Calculated properties

## SnY$_2$Te [P4/mmm]
r2SCAN+rVV10 results
calculated band gap: 0.0 eV

## chalcopyrite CuBS$_2$
HSE06 with spin-orbit coupling where it matters, averaged at 300 K, over all directions results
mean hole mass in HSE06: 0.84 mₑ

## AlZn$_2$Ti$_2$ [Cmmm]
DFT (r2SCAN) results
volume: 15 Å³ per atom

## spinel SnInCuS$_4$ [Imma]
DFT (r2SCAN) results
density: 4.85 g/cm³
energy above competing phases: -17 meV/atom
cohesive energy: 3.65 eV/atom
expt.: SnInCuS4 (cubic, Fd-3m): density 4.906 g/cm³ (calculated from X-ray cell)

## Sn$_3$Hf$_5$ [P6$_3$/mcm]
DFT (r2SCAN) results
volume: 22 Å³ per atom
expt.: volume 21.79 Å³/atom (diffraction)

## ZnLa$_5$I$_4$ [I4/m]
r2SCAN+rVV10 results
density: 6.33 g/cm³
energy above competing phases: 69 meV/atom
cohesive energy: 3.90 eV/atom
states at Fermi level: 0.71 per eV per atom

## (01$\bar{1}$8)-oriented Be$_3$Ni$_4$Si surface [R$\bar{3}$m], NSP calculation
DFT (r2SCAN) results
work function: 5.1 eV

## (112)-oriented Pt$_8$Ho$_2$B surface [Pm]
DFT (r2SCAN) results
surface energy: 1.6 J/m²

## CoSbS [P213], temperature: 600, carriers: electrons, doping: 19
phonons at Γ and the response to a field (r2SCAN+rVV10) results
static permittivity, as AMSET was given it: 26.7
polar phonon's effective energy: 32 meV

## HfNbFe4 [F-43m]
DFT (r2SCAN) results
shear modulus: 95 GPa
Young's modulus: 239 GPa

## potassium metaborate [R$\bar{3}$c]
DFT (r2SCAN) results
Debye mean of the sound speeds: 2.76 km/s
highest sound speed in any direction: 5.89 km/s
lowest sound speed in any direction: 2.13 km/s
acoustic impedance of a polycrystal: 11.8 MRayl
least lattice thermal conductivity at 300 K by Cahill's model: 0.86 W/(m K)

## Ag3PSe4 [Pmn21]
r2SCAN+rVV10 results
volume: 24 Å³ per atom

## (001)-oriented Bi$_2$Ba$_2$CsO$_7$ surface [I4/mmm]
DFT (r2SCAN) results
surface energy: 0.3 J/m²

## FeAs4 [C2221]
DFT (r2SCAN) results
lattice thermal conductivity along a at 300 K by the Boltzmann equation in r2SCAN: 12.85 W/(m K)
lattice thermal conductivity along b at 300 K by the Boltzmann equation in r2SCAN: 10.05 W/(m K)
lattice thermal conductivity along c at 300 K by the Boltzmann equation in r2SCAN: 10.37 W/(m K)
free path beyond which half of the heat is carried at 300 K by the Boltzmann equation in r2SCAN: 60.9 nm
mean lattice thermal conductivity with one isotope of each element at 300 K by the Boltzmann equation in r2SCAN: 11.10 W/(m K)
share of the heat-carrying phonons' scattering that is by four-phonon collisions at 300 K by the Boltzmann equation in r2SCAN: 3.3 %

## Zn$_2$CaP$_2$ [P$\bar{3}$m1]
r2SCAN+rVV10 results
lattice thermal conductivity along a at 300 K by the Boltzmann equation in r2SCAN: 7.99 W/(m K)
lattice thermal conductivity along b at 300 K by the Boltzmann equation in r2SCAN: 7.99 W/(m K)
lattice thermal conductivity along c at 300 K by the Boltzmann equation in r2SCAN: 5.30 W/(m K)
free path beyond which half of the heat is carried at 300 K by the Boltzmann equation in r2SCAN: 53.6 nm
mean lattice thermal conductivity with one isotope of each element at 300 K by the Boltzmann equation in r2SCAN: 7.33 W/(m K)
share of the heat-carrying phonons' scattering that is by four-phonon collisions at 300 K by the Boltzmann equation in r2SCAN: 7.1 %
expt.: thermal conductivity 3.3 W/(m K) (295 K, experimental lattice thermal conductivity)

## Ag$_2$Mg$_{10}$Ba [Fmmm]
anisotropic Eliashberg theory in r2SCAN results
superconducting temperature by anisotropic Eliashberg theory in r2SCAN, with any correction for spin-orbit coupling: 0.1 K